When a Hf dopant on a Ta site in Y₃TaO₇ (space group Cmcm) (on 1 of 4 sublattice sites) is calculated with HSE06 (remark: doubtful: the k-mesh, or the interpolation on it, may be too coarse), the calculated maximum gap around the Fermi energy is 4.838 eV.

When a Pt dopant on an Ag site in Mg₂AgGaSe₄ (space group I4̄2m) (on 1 of 8 sublattice sites) is calculated with HSE06, the calculated maximum gap around the Fermi energy is 1.559 eV, the calculated highest occupied to lowest unoccupied eigenvalue gap is 1.559 eV, the net μ_spin per cell is 1 μB and the max. atomic spin moment ms is 0.587 μB.

When a Sb dopant on an Ag site in alpha-silver gallate (on 1 of 7 sublattice sites) is calculated with HSE06 (remark: doubtful: a hybrid seldom loses a moment, so this one has probably kept a false state from its start), the calculated maximum gap around the Fermi energy is 1.427 eV, the calculated highest occupied to lowest unoccupied eigenvalue gap is 0.000 eV, the net μ_spin per cell is 0.000 μB and the max. atomic spin moment ms is 0.000 μB. When undoped AgGaO2 (R-3m) is measured, the optical gap is 2.4 eV (powder, optical onset).

We ran LDA+SOC on Mg₃Se₂Te (space group Cc) and found that its calculated maximum gap around the Fermi energy is 1.949 eV and its calculated highest occupied to lowest unoccupied eigenvalue gap is 1.949 eV.

We ran SOGGA on a neutral Hf-on-Cu antisite in KCuHfS3 (space group Cmcm) (36-atom cell) and found that its calculated maximum gap around the Fermi energy is 0.982 eV and its calculated highest occupied to lowest unoccupied eigenvalue gap is 0.000 eV. Experimentally, undoped KCuHfS3 (Cmcm) has a band gap of 1.7 eV (powder, diffuse reflectance).

When GaO (space group Immm) is calculated with HSE06, the calculated maximum gap around the Fermi energy is 3.118 eV and the calculated highest occupied to lowest unoccupied eigenvalue gap is 3.118 eV.

When a P dopant on a Sb site in FrMnSb (space group P4/nmm) (on 1 of 8 sublattice sites) is calculated with PBEsol, the calculated maximum gap around the Fermi energy is 0.414 eV and the calculated highest occupied to lowest unoccupied eigenvalue gap is 0.414 eV.

We ran r2SCAN on Cd₂Hg₂STe₃ (space group Pmm2) and found that its calculated maximum gap around the Fermi energy is 0.213 eV and its calculated highest occupied to lowest unoccupied eigenvalue gap is 0.213 eV.

When a Bi dopant on a Se site (site 2 of 3) in SnPSe₃ (space group P2₁/c) (on 1 of 24 sublattice sites) is calculated with HSE06, the calculated maximum gap around the Fermi energy is 1.294 eV and the calculated highest occupied to lowest unoccupied eigenvalue gap is 0.000 eV. Measurements on undoped SnPSe3 (P21/c) find a band gap of 1.73 eV (single crystal).

We ran rev-vdW-DF2 on an As dopant on a S site (site 2 of 2) in a sheet of Mo₂S₂SeTe (dopant: As, 25%) and found that its calculated maximum gap around the Fermi energy is 1.013 eV and its calculated highest occupied to lowest unoccupied eigenvalue gap is 0.000 eV.

When an As dopant on an O site (4-fold site) in A-type yttrium sesquioxide (space group P3̄m1) (dopant: As, 11.1%) is calculated with MS-PBEl, the calculated maximum gap around the Fermi energy is 2.442 eV and the calculated highest occupied to lowest unoccupied eigenvalue gap is 0.000 eV. In experiments on undoped Y2O3 (cubic, Ia-3), the band gap is 5.6 eV.

We ran r2SCAN on Ti substituting for Mg (site 1 of 3) in wadsleyite (Mg2SiO4) (space group Imma) (1 in 8) and found that its calculated maximum gap around the Fermi energy is 3.889 eV and its calculated highest occupied to lowest unoccupied eigenvalue gap is 0.709 eV. Experiment gives undoped Mg2SiO4 (forsterite, Pnma) an optical gap of 7.5 eV (single crystal, onset of absorption, possibly excitonic, band gap may be higher, optical transmission).

We ran HSE06 on a Ge dopant on a Li site in ilmenite-type lithium metaniobate (on 1 of 8 sublattice sites) and found that its calculated maximum gap around the Fermi energy is 2.792 eV, its calculated highest occupied to lowest unoccupied eigenvalue gap is 0.000 eV, its net μ_spin per cell is 1 μB and its max. atomic spin moment ms is 0.096 μB. Experimentally, undoped LiNbO3 (R3c) has a band gap of 4.09 eV (UV absorption edge).

When post-perovskite magnesium metagermanate is calculated with LC-ωPBE, the calculated maximum gap around the Fermi energy is 10.66 eV and the calculated highest occupied to lowest unoccupied eigenvalue gap is 10.66 eV. Experimentally, MgGeO3 (Pbca) has an optical gap of 5.68 eV (polycrystal, 295 K, diffuse reflectance).

When a Ge dopant on a B site (site 1 of 2) in huntite-type YAl₃B₄O₁₂ (on 1 of 8 sublattice sites) is calculated with DD-RSH-CAM (remark: doubtful), the calculated maximum gap around the Fermi energy is 4.285 eV. Measurements on undoped YAl3B4O12 (R32) find an optical gap of 7.29 eV (vacuum-ultraviolet transmission cutoff).

We ran HSE06 on a Hg dopant on an In site in TlSe-type KInS₂ (on 1 of 8 sublattice sites) and found that its calculated maximum gap around the Fermi energy is 3.048 eV and its calculated highest occupied to lowest unoccupied eigenvalue gap is 0.000 eV.

When ordered Ge₀.₆₂₅Si₀.₃₇₅ (space group Amm2) is calculated with evGW0@r²SCAN, the calculated maximum gap around the Fermi energy is 0.751 eV and the calculated highest occupied to lowest unoccupied eigenvalue gap is 0.751 eV.

We ran RS-DDH on a Mg dopant on a Na site in NaAgF₄ (space group Fmmm) (on 1 of 4 sublattice sites) and found that its calculated maximum gap around the Fermi energy is 3.310 eV, its calculated highest occupied to lowest unoccupied eigenvalue gap is 0.000 eV, its net μ_spin per cell is 1 μB and its max. atomic spin moment ms is 0.360 μB.

When Pb₄Sn₄Se₃Te₅ (space group Cm) is calculated with rev-vdW-DF2, the calculated maximum gap around the Fermi energy is 0.276 eV and the calculated highest occupied to lowest unoccupied eigenvalue gap is 0.276 eV.

When rubidium chloride (space group R3m) is calculated with HSE06, the calculated maximum gap around the Fermi energy is 6.092 eV and the calculated highest occupied to lowest unoccupied eigenvalue gap is 6.092 eV. As measured, RbCl (Fm-3m) has a band gap of 8.3 eV.

When the neutral Be vacancy in BeCu₂Cl₄ (space group I4̄2m) (35-atom supercell) is calculated with r²SCAN+D3(BJ)-ATM, the calculated maximum gap around the Fermi energy is 2.824 eV and the calculated highest occupied to lowest unoccupied eigenvalue gap is 0.024 eV.

We ran BEEF-vdW on dizinc titanate (space group P4₃22) and found that its calculated maximum gap around the Fermi energy is 2.495 eV and its calculated highest occupied to lowest unoccupied eigenvalue gap is 2.495 eV. As measured, Zn2TiO4 (cubic inverse spinel, Fd-3m) has an optical gap of 3.56 eV (direct Tauc plot, phase assigned within multiphase powder, diffuse reflectance Tauc plot).

When a Sb dopant on a Si site (site 2 of 7) in 21R-carborundum (dopant: Sb, 3.57%) is calculated with r²SCAN+D3(BJ)-ATM, the calculated maximum gap around the Fermi energy is 2.022 eV and the calculated highest occupied to lowest unoccupied eigenvalue gap is 0.000 eV. Measurements on undoped SiC (21R, R3m) find a band gap of 2.86 eV (exciton energy gap, at 4.2 or 6 K).

We ran TPSSh on chalcopyrite magnesium silicon diphosphide and found that its calculated maximum gap around the Fermi energy is 1.901 eV and its calculated highest occupied to lowest unoccupied eigenvalue gap is 1.901 eV. Experiment gives it a band gap of 2.34 eV (chalcopyrite, UV-vis-NIR transmittance).

When Pb substituting for Ga (next to 4 P) in Ga3Al4P6As (space group R3m) (1 in 9) is calculated with HSE06, the calculated maximum gap around the Fermi energy is 0.783 eV, the calculated highest occupied to lowest unoccupied eigenvalue gap is 0.058 eV and the max. atomic spin moment ms is 0.119 μB.

We ran HSE06 on CaPdO3 (space group Cmcm) and found that its calculated maximum gap around the Fermi energy is 2.484 eV and its calculated highest occupied to lowest unoccupied eigenvalue gap is 2.484 eV.

We ran WC on a La dopant on a Ba site in barium yttrium oxide (space group Cmcm) (on 1 of 4 sublattice sites) and found that its calculated maximum gap around the Fermi energy is 2.657 eV and its calculated highest occupied to lowest unoccupied eigenvalue gap is 0.000 eV.

We ran DD-r²SCANH on Mg₂GeSi₂O₈ (space group C2/m) and found that its calculated maximum gap around the Fermi energy is 7.241 eV and its calculated highest occupied to lowest unoccupied eigenvalue gap is 7.241 eV.

When Sn substituting for Cu in CuC2N3 (space group Cmcm) (1 in 6) is calculated with HSE06+D3(BJ) (remark: doubtful), the calculated maximum gap around the Fermi energy is 1.448 eV, the net μ_spin per cell is 0.500 μB and the max. atomic spin moment ms is 0.148 μB.

We ran HSE06 on a Sb dopant on a Si site in BaAu₂SiSe₄ (space group I222) (on 1 of 4 sublattice sites) (remark: doubtful: a missing or small moment may come from starting with too little spin, or none) and found that its calculated maximum gap around the Fermi energy is 0.941 eV and its calculated highest occupied to lowest unoccupied eigenvalue gap is 0.000 eV.

When the neutral Ca vacancy in Ca₆TiO₈ (space group Fm3̄m) (30-atom supercell) is calculated with WC (remark: doubtful: the moment doesn't fit the electron count, so bands are partly filled on this k-mesh), the calculated maximum gap around the Fermi energy is 3.199 eV and the calculated highest occupied to lowest unoccupied eigenvalue gap is 0.000 eV.

When Si₇CGe₆ (space group R3) is calculated with r2SCAN, the calculated maximum gap around the Fermi energy is 0.838 eV and the calculated highest occupied to lowest unoccupied eigenvalue gap is 0.838 eV.